First-principles data

crystal & symmetry & case & measured & functional & remark & bulk modulus [GPa] \\
\hline
Co4AgTi5 & P4/mmm & - & - & r²SCAN & doubtful & 145 \\
Nb2Cs3S11 & #15 & - & - & PET-OMAD-S (machine-learned potential) & - & 10 \\
Al4Hf2Zr & #139 & - & - & SevenNet-0 (machine-learned potential) & - & 102 \\
ordered AlI0.5Br0.5 & #12 & - & - & PET-OMAD-S+D3(BJ) (machine-learned potential) & - & 17 \\
BiSnCo & #166 & - & - & rVV10 & - & 61 \\
NbHf3C2Si2 & #187 & - & - & PET-MAD-S 1.6 (machine-learned potential) & - & 160 \\
rubidium(I) oxide (Rb2O) & #62 & with the lattice vectors of K2O & - & GGA-PBEsol & - & 56 \\
EuRuAs & P4/nmm & - & - & r2SCAN+D3(BJ) & - & 78 \\
VRbN2 & #227 & - & - & PET-OMat-S+D3(BJ) (machine-learned potential) & - & 109 \\
NaCd2AlTe4 & I-42m & - & - & GGA-PBEsol & - & 34 \\
MoNbC2 & #187 & - & - & HSE & - & 338 \\
Al6Cu2CoIr & #156 & - & - & MACE-MPA-0 (machine-learned potential) & - & 135 \\
Rh3CoCu6Al2 & Cm & - & - & SevenNet-0 (machine-learned potential) & - & 149 \\
InTi2Si & #123 & - & - & PET-OMAD-S (machine-learned potential) & - & 117 \\
BaSrTl4Se4 & P2/m & - & - & rVV10 & - & 28 \\
Ni7Ta2 & #12 & - & - & EAM (force field) & - & 166 \\
ZnNiFe2N & #123 & - & - & SOGGA & - & 203 \\
NbTiSi2As2 & #99 & - & - & HSE & - & 157 \\
Cu2Tl2SiGeSe8 & C2 & - & - & SevenNet-0+D3(BJ) (machine-learned potential) & - & 35 \\
Mg2K3F7 & #139 & - & - & PET-MAD-S 1.6 (machine-learned potential) & - & 63 \\
Cu4MoTi3 & #166 & - & - & EAM (force field) & - & 130 \\
NiSi & P4/mmm & - & NiSi (Pnma): bulk modulus = 165 GPa (powder, 300 K, synchrotron X-ray diffraction in a diamond anvil cell) & GGA-PBEsol & - & 196 \\
ordered In0.5Ga0.25Al0.25Sb & #38 & - & - & GGA-PBEsol & - & 46 \\
AuEuTeF & #129 & - & - & GGA-PBEsol & - & 62 \\